{"formula": "AsBGaP", "sg": "R3m", "case": "+1.5% [1-100] uniaxial strain", "xc": "r2SCAN+rVV10", "volume [Å³/atom]": 17.0}
{"formula": "IrSSb", "sg": "Pca2_1", "xc": "PET-OMat-S+D3(BJ) (machine-learned potential)", "volume [Å³/atom]": 18.3, "experiment": "volume = 18.23 Å³/atom (diffraction)"}
{"formula": "orthorhombic CaCl2", "sg": "Pnnm", "xc": "PBE", "volume [Å³/atom]": 29.1, "experiment": "volume = 28.09 Å³/atom (diffraction)"}
{"formula": "La2O6PtV", "sg": "P4/mmm", "xc": "PBEsol", "volume [Å³/atom]": 12.4}
{"formula": "AgI2In", "sg": "I4/mcm", "xc": "r²SCAN", "volume [Å³/atom]": 33.9}
{"formula": "CdTiN2", "sg": "R-3m", "case": "+0.8% biaxial strain in the (0001) plane", "xc": "PBEsol", "volume [Å³/atom]": 11.3}
{"formula": "GaAlN2", "sg": "P3m1", "case": "-1% biaxial strain in the (0001) plane", "xc": "PET-OMAD-S (machine-learned potential)", "volume [Å³/atom]": 10.8}
{"formula": "GeLi", "sg": "Immm", "xc": "PET-OMat-S (machine-learned potential)", "volume [Å³/atom]": 20.1, "experiment": "GeLi (I41/a): volume = 17.23 Å³/atom (293 K, diffraction)"}
{"formula": "CoFeMnPt", "sg": "Pmmm", "case": "under biaxial strain of +1% in the (100) plane", "xc": "PBEsol", "volume [Å³/atom]": 12.1}
{"formula": "fluorite-type CoSi2", "sg": "Fm-3m", "xc": "optB88-vdW", "volume [Å³/atom]": 12.9, "experiment": "volume = 12.87 Å³/atom (diffraction)"}
{"formula": "rocksalt HfN", "xc": "PBE", "volume [Å³/atom]": 11.8, "experiment": "volume = 11.53 Å³/atom (diffraction)"}
{"formula": "BaFSbZn", "sg": "P4/nmm", "xc": "LAK", "volume [Å³/atom]": 25.2, "experiment": "volume = 24.08 Å³/atom (293 K, diffraction)"}
{"formula": "CCrNTi", "sg": "Cm", "case": "under biaxial strain of +2% in the (001) plane", "xc": "MACE-MPA-0 (machine-learned potential)", "volume [Å³/atom]": 9.0}
{"formula": "O6RuSnSr2", "sg": "I4/m", "case": "-1.6% [001] uniaxial strain", "xc": "PBE", "volume [Å³/atom]": 13.1}
{"formula": "Sc5GaN6", "sg": "P4/mmm", "case": "-1% biaxial strain in the (001) plane", "xc": "MACE-MPA-0+D3(BJ) (machine-learned potential)", "volume [Å³/atom]": 10.8}
{"formula": "O6SnSr2Ti", "sg": "I4/m", "xc": "PBEsol", "volume [Å³/atom]": 12.5}
{"formula": "hexagonal La2O3", "case": "+2% [11-20] uniaxial strain", "xc": "MACE-MPA-0 (machine-learned potential)", "volume [Å³/atom]": 16.6, "experiment": "unstrained La2O3 (Ia-3): volume = 18.62 Å³/atom (diffraction)"}
{"formula": "ReS3SeV", "sg": "P3m1", "xc": "PBE+D3(BJ)", "volume [Å³/atom]": 17.3}
{"formula": "layered perovskite Nb2O7Sr2", "sg": "Cmc2_1", "case": "under biaxial strain of -0.5% in the (100) plane", "xc": "PBEsol", "volume [Å³/atom]": 13.6, "experiment": "unstrained Nb2O7Sr2 (Cmc21): volume = 13.58 Å³/atom (diffraction)"}
{"formula": "NiAl", "sg": "R-3m", "case": "started as CuPt type", "xc": "PBEsol", "volume [Å³/atom]": 12.2, "experiment": "NiAl (Pm-3m): volume = 11.96 Å³/atom (diffraction)"}
{"formula": "AlGaO3", "sg": "Cm", "case": "under biaxial strain of -1% in the (100) plane", "xc": "SevenNet-l3i5 (machine-learned potential)", "volume [Å³/atom]": 10.2}
{"formula": "ordered Ga0.5Al0.5As", "sg": "P1", "xc": "PBEsol", "volume [Å³/atom]": 23.0}
{"formula": "HfS4Sn", "sg": "P-3m1", "case": "at a pressure of 2 GPa", "xc": "PBE+D3(BJ)", "volume [Å³/atom]": 20.9}
{"formula": "ordered Ge0.375Si0.625", "sg": "Amm2", "case": "-0.8% [010] uniaxial strain", "xc": "r²SCAN", "volume [Å³/atom]": 21.0}